Calculated properties

Formula	Symmetry	Case	Theory	Result	observed
WZrN2	Pmma	-	PBE	formation energy -0.81 eV/atom	-
BaTiO3	I4/m	+1% biaxial strain in the (001) plane	PBE	strain energy per atom 0.673 meV atom⁻¹; average in-plane stress (tensile positive) 0.892 GPa	-
As5SbSe4Te5	Cm	-	LDA	atomic volume 25.6 Å^3/atom	-
orthorhombic potassium niobate	-	Pm starting geometry	MACE-MPA-0 (machine-learned potential)	formation energy -2.60 eV/atom	formation enthalpy = -1336 kJ/mol (orthorhombic perovskite, powder, 298 K, oxide melt solution calorimetry with thermochemical cycle)
ordered Sn0.75Ge0.25O2	Immm	[010] axis strained uniaxially by -1.5%	PET-MAD-S 1.6 (machine-learned potential)	atomic volume 11.3 Å^3/atom	-
ordered GaP0.8As0.2	R3m	P = 2 GPa	MACE-MPA-0+D3(BJ) (machine-learned potential)	atomic volume 20.3 Å^3/atom	-
1T-hafnium diselenide	-	-	r2SCAN+rVV10	calculated lowest direct band-gap energy E_dir 1.781 eV	smallest direct gap = 2.02 eV (1T, reflectivity)
VAlO3	R32	-	PBE	mean density of states in a window of roughly ±0.2 eV centred on E_F 0.505 states/eV per atom; spin polarisation of the electronic states near the Fermi level 100 %; max. atomic spin moment m_s 1.639 μ_B	-